Calculated properties

DD-RSH-CAM gives InAsS4 in I-4, no. 82 a calculated minimum direct band gap of 3.983 eV.
MN15 gives Ba3PbTa2O9 in P-3m1, no. 164 a calculated minimum direct band gap of 5.274 eV.
DFT-r2SCAN gives MgZn2In2Se6 in P1, no. 1 a calculated minimum direct band gap of 1.451 eV.
HISS predicts that CsPbTlCl6 in P312, no. 149 (-1% equibiaxial strain in (11-20)) has a calculated minimum direct band gap of 3.657 eV.
PBE0 gives B2NP in P-4m2, no. 115 a calculated minimum direct band gap of 2.121 eV.
r2SCAN+D3(BJ) predicts that NOCl in P21/c, no. 14 (under 4 GPa pressure) has a calculated minimum direct band gap of 1.954 eV.
DFT-HSE06 gives ordered Sc0.5In0.25Ga0.25N in Amm2, no. 38 (-3.6% [100] uniaxial strain) a calculated minimum direct band gap of 2.971 eV.
WC predicts that Cd3Mg3S2Se4 in P3m1 has a calculated minimum direct band gap of 1.165 eV.
LDA+SOC predicts that CsZnAs in C2/m, no. 12 (under 2 GPa pressure) has a calculated minimum direct band gap of 0.922 eV.
evGW0@r2SCAN predicts that AgP2 in P21/c, no. 14 (+1% equibiaxial strain in (100)) has a calculated minimum direct band gap of 1.246 eV.
PBE0@PBE gives KLaO2 in R-3m, no. 166 (under 7.5 GPa pressure) a calculated minimum direct band gap of 5.943 eV.
PBEsol0+SOC gives ordered ZnSiP0.5Sb1.5 in C2, no. 5 a calculated minimum direct band gap of 1.754 eV, a Hill-averaged shear modulus G_H of 40.79 GPa, an E_VRH of 102.3 GPa, a Poisson's ratio (Voigt–Reuss–Hill average) of 0.254, a polycrystalline longitudinal sound velocity of 4.993 km/s and a polycrystalline transverse sound velocity of 2.869 km/s.
DFT-HSE06 gives YSH in P-6m2 (+1.6% biaxial strain in the (11-20) plane) a calculated minimum direct band gap of 3.016 eV.
DFT-r2SCAN predicts that NaPS3 in Immm, no. 71 has a calculated minimum direct band gap of 1.881 eV.
DSH predicts that spinel CdGa2O4 in Fd-3m has a calculated minimum direct band gap of 4.597 eV. In experiments on it, the band gap is 3.5 eV (powder, diffuse reflectance).
GFN1-xTB (tight binding) gives ZrMoS4 in Pmmn, no. 59 (+1.2% [100] uniaxial strain) (remark: doubtful: it relaxed to a cell whose proportions differ from the given one's by over 8%) a calculated minimum direct band gap of 0.207 eV.
optB86b-vdW predicts that ordered Cd0.75Zn0.25Se0.25Te0.75 in R3m, no. 160 has a calculated minimum direct band gap of 0.312 eV.
DFT-HSE06 predicts that ordered Mg0.5Zn0.5Te in I-42d, no. 122 (-0.5% equibiaxial strain in (110)) has a calculated minimum direct band gap of 2.711 eV, a strain energy E_s of 0.358 meV per atom and a mean in-plane stress σ_∥ (positive = tensile) of -0.366 GPa.
revPBE0 predicts that Cu2CdSnTe4 in I-42m (+0.8% uniaxial strain along [001]) has a calculated minimum direct band gap of 1.364 eV, a strain energy E_s of 0.212 meV per atom and an applied uniaxial stress (σ > 0 for tension) of 0.274 GPa.
evGW@r2SCAN gives PdSe2Br6 in P-1, no. 2 (under 4 GPa pressure) a calculated minimum direct band gap of 2.071 eV.
DFT-PBEsol gives PbZn3Se3Te in R3m, no. 160 (at the lattice parameters of CdZn3Se3Te) a calculated minimum direct band gap of 0.939 eV.
DFT-HSE06 predicts that ordered GeS0.6Se0.4 in C2/m, no. 12 has a calculated minimum direct band gap of 0.165 eV.
DFT-HSE06 gives ordered Si0.125Ge0.875 in P-4m2, no. 115 (-1% [110] uniaxial strain) a calculated minimum direct band gap of 1.084 eV, a strain energy E_s of 0.766 meV per atom and an applied uniaxial stress (σ > 0 for tension) of -1.085 GPa.
r2SCAN+rVV10 gives ordered Sn0.4Ge0.6Se0.2Te0.8 in R3m, no. 160 (-0.8% equibiaxial strain in (11-20)) a calculated minimum direct band gap of 0.528 eV.